When MgZnO2 [Pmc21, No. 26] is calculated with r2SCAN, the computed VBM–CBM gap is 2.66 eV. Measurements on Mg0.5Zn0.5O (alloy) find a band gap of 4.5 eV (film, metastable solid solution).
We ran r2SCAN on NiSi16N31 [R3, No. 146] and found that its computed VBM–CBM gap is 1.17 eV.
When Ga3AlN4 [Pm, No. 6] is calculated with DD-RSH-CAM with spin-orbit coupling, the computed VBM–CBM gap is 4.25 eV. When Al0.25Ga0.75N (alloy, amorphous) is measured, the optical gap is 4.1 eV (film, from transmission cutoff near 300 nm, UV-visible transmission).
When BiIn2S4 [P4/nnc, No. 126] is calculated with r2SCAN, the computed VBM–CBM gap is 2.33 eV.
When BiZn2VO6 [P-1, No. 2] is calculated with HSE06, the computed VBM–CBM gap is 4.05 eV. Experiment gives it a band gap of 2.4 eV (powder, diffuse reflectance).
We ran HSEsol on Ag16Al16Te7Se24S [C2, No. 5] and found that its computed VBM–CBM gap is 2.13 eV.
We ran vdW-DF-cx on GeSb2Te4 [R3m, No. 160] and found that its computed VBM–CBM gap is 0.19 eV.
When tetragonal NaTaO3 [P4/mbm, No. 127] is calculated with HSE06, the computed VBM–CBM gap is 3.79 eV. Experiment gives NaTaO3 (perovskite) a band gap of 4.0 eV (undoped photocatalyst).
When RbTlHfSe3 [P21/m] is calculated with G0W0 with spin-orbit coupling, the computed VBM–CBM gap is 2.06 eV.
We ran r2SCAN+rVV10 on TiGe8As7Te20 [P1, No. 1] and found that its computed VBM–CBM gap is 0.21 eV.
When MgBe2Te3 [Cc, No. 9] is calculated with HSE06, the computed VBM–CBM gap is 2.79 eV.
We ran HSE06 on KNa2GdBr6 [P21, No. 4] and found that its computed VBM–CBM gap is 5.42 eV.
We ran r2SCAN on FeBe16Sn7Ge8As32 [P-4] and found that its computed VBM–CBM gap is 0.00 eV.
We ran r2SCANh on La7InAl7SbO24 [P1, No. 1] and found that its computed VBM–CBM gap is 5.17 eV.
We ran HSE06 on Mo31SiS64 [P-6m2, No. 187] and found that its computed VBM–CBM gap is 0.43 eV.
When BaSr2O3 [P-3m1, No. 164] is calculated with HSE06, the computed VBM–CBM gap is 4.15 eV.